DFT results

compound & symmetry & case & functional & remark & result & observed \\
\hline
LaBaNO & R3m, no. 160 & - & HISS & - & calculated Eg^dir 2.300 eV & - \\
Al3N2As & P63mc, no. 186 & neutral Al vacancy (VAl) (next to 1 N), cell size N_atoms = 48 & r2SCAN+SOC & - & electronic density of states near the Fermi level (within about 0.4 eV) 0.067 states/eV per atom & - \\
Ni3CuPdSc & R3m, no. 160 & - & DFT (PBEsol) & - & E_form -0.38 eV atom⁻¹ & - \\
SnAg2Au9 & P4/mmm, no. 123 & neutral Ag vacancy (VAg), cell size N_atoms = 24 & vdW-DF3-opt1 & - & electronic density of states near the Fermi level (within about 0.4 eV) 0.361 states/eV per atom & - \\
BiLa2Te & I41/amd, no. 141 & - & rMS-RPBEl & - & electronic density of states near the Fermi level (within about 0.4 eV) 0.495 states/eV per atom & - \\
CdI2-type silicon disulfide & - & Mn at the Si position (MnSi), on 1 of 9 sublattice sites & rev-vdW-DF2 & - & net μ_spin per cell 3 μ_B; largest local spin magnetic moment μ_spin 2.797 μ_B & - \\
AlGaBaTe4 & P4/nbm, no. 125 & - & rev-vdW-DF2 & - & hole effective mass (harmonic mean over directions) 0.640 m_0 & - \\
Zn2NbHf & P4/mmm, no. 123 & Ta at the Hf position (TaHf), on 1 of 8 sublattice sites & HSE03 & - & electronic density of states near the Fermi level (within about 0.4 eV) 0.456 states/eV per atom & - \\
Au8Ge & I4/mmm, no. 139 & - & hybrid DFT (HSE06) & - & electronic density of states near the Fermi level (within about 0.4 eV) 0.265 states/eV per atom & - \\
1T-hafnium diselenide & - & Re at the Hf position (ReHf), on 1 of 18 sublattice sites & DFT (r2SCAN) & - & calculated max. energy gap near EF 0.636 eV; calculated energy gap between occupied and unoccupied states 0.636 eV & undoped HfSe2 (CdI2-type layered hexagonal, P-3m1): band gap 1.22 eV (single crystal, 300 K, optical absorption) \\
CoNi & Pnma & (010) surface, 7.9 Å film & hybrid DFT (HSE06) & - & magnetic moment 1.43 μB per atom & - \\
Ni3Ru4Mo & Pmm2, no. 25 & Fe at the Ru position (FeRu) (next to 4 Mo, 4 Ni and 4 Ru), on 1 of 16 sublattice sites & DFT (r2SCAN) & - & electronic density of states near the Fermi level (within about 0.4 eV) 1.115 states/eV per atom; spin polarisation of the electronic states near the Fermi level 0.12 %; net μ_spin per cell 1.696 μ_B; largest local spin magnetic moment μ_spin 2.656 μ_B & - \\
NiPd2Co6 & C2/m, no. 12 & - & DFT (PBEsol) & - & E_form 0.05 eV atom⁻¹ & - \\
In3CuAu2Y2Ca(1 1 0) & Amm2, no. 38 & 5.4 Å slab & hybrid DFT (HSE06) & - & workfunction 3.50 eV & - \\
In2AgNi & Imm2, no. 44 & - & DFT (r2SCAN) & - & E_form -0.06 eV atom⁻¹ & - \\
scandium(III) sulfide(10-10) & R-3c, no. 167 & 5.5 Å slab & DFT (r2SCAN) & - & surface energy 0.90 J/m^2 & - \\
ZrPd2In & - & (110) film, about 9 Å thick, with Cd for the outermost In & DFT (PBEsol) & - & electronic density of states near the Fermi level (within about 0.2 eV) 0.591 states/eV per atom & - \\
NiBaSi(1 0 0) & P4/nmm, no. 129 & 10.0 Å slab & DFT (r2SCAN) & - & workfunction 2.69 eV & - \\
BiGdO4 & C2/c, no. 15 & - & hybrid DFT (HSE06) & - & calculated max. energy gap near EF 2.858 eV; calculated energy gap between occupied and unoccupied states 2.357 eV; largest local spin magnetic moment μ_spin 6.939 μ_B & - \\
Au5Y & F-43m, no. 216 & - & hybrid DFT (HSE06) & - & electronic density of states near the Fermi level (within about 0.4 eV) 0.446 states/eV per atom & - \\
Al5RuTi & P4/mmm, no. 123 & Co at the Ru position (CoRu), on 1 of 4 sublattice sites & hybrid DFT (HSE06) & - & electronic density of states near the Fermi level (within about 0.4 eV) 0.301 states/eV per atom & - \\
Co2NdP2(1 0 1) & I4/mmm, no. 139 & 7.1 Å slab & DFT (PBEsol) & - & mean nearest-neighbour (NN) spacing 2.299 Å; film thickness t from the outermost nuclear positions 6.025 Å; shortest nearest-neighbor distance 2.120 Å & - \\
In3Pt2Ca3 & P31m, no. 157 & Ir at the Pt position (IrPt), on 1 of 6 sublattice sites & BLYP & - & electronic density of states near the Fermi level (within about 0.4 eV) 0.555 states/eV per atom & - \\
RuMnNbTi & - & (110) slab, ~9 Å thick, outermost Mn replaced by Ni & DFT (r2SCAN) & - & workfunction 4.49 eV & - \\
ZnNiTi4(1 0 1) & P4/mmm, no. 123 & 11.4 Å slab & DFT (r2SCAN) & - & calculated band gap 0.00 eV & - \\
Ga3BN2P2(11-20) & P3m1, no. 156 & 5.0 Å slab & r2SCAN+SOC & doubtful: it includes the strain energy of another functional's geometry & surface energy 0.75 J/m^2 & - \\
Au3Cu & P63/mmc, no. 194 & - & DFT (PBEsol) & - & E_form -0.02 eV atom⁻¹ & Au3Cu (phase not stated): formation enthalpy -16.1 kJ/mol, or -0.0417 eV/atom (298 K) \\
Ti4Fe2As3 & Amm2 & - & DFT (r2SCAN) & - & bulk modulus 147 GPa & - \\
InZr4Te8 & R-3m, no. 166 & neutral Te vacancy (VTe) (3-fold site), cell size N_atoms = 26 & optB88-vdW & - & electronic density of states near the Fermi level (within about 0.4 eV) 0.511 states/eV per atom & - \\
Ir2NpSi2 & P4/nmm, no. 129 & Zn at the Si position (ZnSi) (5-fold site), 25% Zn doping & DFT (PBEsol) & not the ground state & unit-cell parameter a 4.124 Å; lattice parameter c 9.786 Å; mean dopant–neighbour distance over the 5 closest atoms 2.494 Å; change in cell volume per atom 1.843 % & - \\
Ni2Ta3 & I4/mmm, no. 139 & neutral Ta vacancy (VTa) (14-fold site), cell size N_atoms = 25 & DFT (PBEsol) & - & electronic density of states near the Fermi level (within about 0.4 eV) 0.819 states/eV per atom & - \\
AuSr8P5 & I-4, no. 82 & neutral Sr vacancy (VSr) (site 2 of 2), 28 atoms per supercell, pure elements as reference & PET-OMat-S+D3(BJ) (machine-learned potential) & - & ΔEf 3.42 eV & - \\